Formula; Symmetry; System; expt.; Functional; Remark; Refractive index; Birefringence Δn
C; Fd-3m; -; "refractive index 2.417 (diamond, average index); C (graphite, P63/mmc): size of the birefringence 0.5 (single crystal)"; revPBE+D3; of the electrons alone, at long wavelengths; 2.42; 0.000
orthorhombic BaSm2ZnO5; Pnma, no. 62; -; -; RPBE; of the electrons alone, at long wavelengths; 2.15; 0.0334
green phase BaTm2CuO5; -; HSE06+D3-optimized structure; -; HSE; of the electrons alone, at long wavelengths; 2.05; 0.0554
hexagonal barium manganite (BaMnO3); P6_3mc, no. 186; -; -; revPBE+D3; of the electrons alone, at long wavelengths; 2.38; 0.777
tetragonal dilithium tetraborate (Li2B4O7); I4_1cd, no. 110; -; refractive index 1.5367 (single crystal, at 1529.58 nm, along c, 298 K), size of the birefringence 0.055 (at 1014 nm); B3LYP; of the electrons alone, at long wavelengths; 1.54; 0.0503
zincblende zinc(II) sulfide; F-43m, no. 216; at the r²SCAN equilibrium geometry; "refractive index 2.4 (zincblende, 300 K); ZnS (wurtzite, P63mc): size of the birefringence 0.004 (single crystal, at 1400 nm)"; r²SCAN with independent particles and HSE06's gap, at long wavelengths; -; 2.28; 0.000
columbite cobalt niobate; -; -; -; PBE0; of the electrons alone, at long wavelengths; 2.20; 0.117
sapphire (aluminium oxide); -; -; refractive index 1.76 (sapphire, birefringent), size of the birefringence 0.008 (corundum, single crystal, visible); B3LYP; of the electrons alone, at long wavelengths; 1.73; 0.00527
KTaO3; Pm-3m; -; refractive index 2.2425 (at 589 nm); RPBE; of the electrons alone, at long wavelengths; 2.33; 0.000
orthorhombic BaTm2ZnO5; Pnma, no. 62; -; -; RPBE; of the electrons alone, at long wavelengths; 2.11; 0.0188
zincblende aluminium phosphide; -; -; refractive index 3 (zincblende, 300 K); BLYP; of the electrons alone, at long wavelengths; 2.81; 0.000
orthorhombic LiMgVO4; Cmcm, no. 63; -; -; PBE+U; of the electrons alone, at long wavelengths; 1.89; 0.0225
orthorhombic lithium metagermanate (Li2GeO3); Cmc2_1, no. 36; -; refractive index 1.7 (at 589 nm); revPBE+D3; of the electrons alone, at long wavelengths; 1.74; 0.0491
huanzalaite (magnesium tungsten oxide); -; -; refractive index 2.0478 (at 633 nm, middle principal value, prism coupler); PBE+D3; of the electrons alone, at long wavelengths; 2.09; 0.229
Dy-211 (BaDy2CuO5); -; -; -; revPBE; of the electrons alone, at long wavelengths; 2.50; 0.487
alpha-Bi2O2(SeO3); Aem2; -; -; GGA-PBEsol; of the electrons alone, at long wavelengths; 2.29; 0.136